Simulation summary

At the r²SCAN level, Ca2NiPtIn4 [Amm2] shows a density of states N(E) averaged over approximately E<sub>F</sub> ± 0.2 eV of 0.394 states/eV per atom.
At the GGA-PBEsol level, monoclinic HfSiGe<sub>2</sub>O<sub>8</sub> [No. 10] shows a conduction-band effective mass of 0.38 mₑ.
According to r²SCAN+SOC, Hf3ZrS2 [P-3m1] (remark: doubtful: it includes the strain energy of another functional's geometry) has a formation enthalpy of -1.18 eV/atom.
Experimentally, BP (F-43m) has a smallest direct gap of 4.25 eV (film, photo- and electroreflectance). At the LDA level, zinc-blende BP [F-43m] (-3.6% uniaxial strain along [001]) shows a theoretical E<sub>g</sub> (direct) of 2.997 eV.
According to r²SCAN+rVV10, rhombohedral Sc<sub>2</sub>Co<sub>3</sub>Ga [No. 166] (uniaxially strained by +0.5% along [1-100]) has a cell volume per atom of 13.8 Å^3/atom.
According to vdW-DF, trigonal TiV<sub>2</sub>S<sub>4</sub>Se<sub>2</sub> [No. 164] has a total magnetic moment per atom of 0.23 Bohr magnetons per atom.
At the r²SCAN level, La5ScIn2N2 [I4/mmm] shows a formation enthalpy of -1.04 eV/atom.
At the MACE-MPA-0 (machine-learned potential) level, Ta2Nb2Mo3Pt [Pmmm] shows a cell volume per atom of 16.9 Å^3/atom.
According to BEEF-vdW, tetragonal AgInAl<sub>3</sub> [No. 107] (remark: doubtful) has a density of states N(E) averaged over approximately E<sub>F</sub> ± 0.4 eV of 0.310 states/eV per atom.
According to LDA, orthorhombic Y<sub>2</sub>CuAgSn [No. 38] (under an applied pressure of 6 GPa) has a density of states N(E) averaged over approximately E<sub>F</sub> ± 0.2 eV of 0.699 states/eV per atom.
At the PET-MAD-S 1.6 (machine-learned potential) level, rhombohedral BaSrIrGa [No. 160] shows a Hill-averaged shear modulus G<sub>H</sub> of 7.22 GPa, a VRH-averaged elastic modulus E of 19.71 GPa, a C<sub>11</sub> of 67.94 GPa, a C<sub>12</sub> of 38.68 GPa, a C<sub>13</sub> of 5.78 GPa and a C<sub>33</sub> of 24.74 GPa.
At the sX-LDA level, Sc2O2Se [P-3m1] shows a theoretical band-gap energy of 1.85 eV.
According to r²SCAN+rVV10, triclinic C<sub>2</sub>BrNO [No. 2] has a theoretical E<sub>g</sub> (direct) of 3.490 eV.
According to LDA, monoclinic La<sub>3</sub>YTe<sub>4</sub>F<sub>4</sub> [No. 10] (remark: doubtful: it includes the strain energy of another functional's geometry) has a formation enthalpy of -2.63 eV/atom.
According to LDA, monoclinic TeSe<sub>2</sub> [No. 12] (-4.5% (100) biaxial strain) has an elastic strain energy of 30.26 meV/atom and a ⟨σ<sub>∥</sub>⟩ (tension positive) of -3.494 GPa.
At the WC level, rhombohedral CsKIn<sub>2</sub>Cl<sub>6</sub> [No. 146] shows a formation enthalpy of -1.47 eV/atom.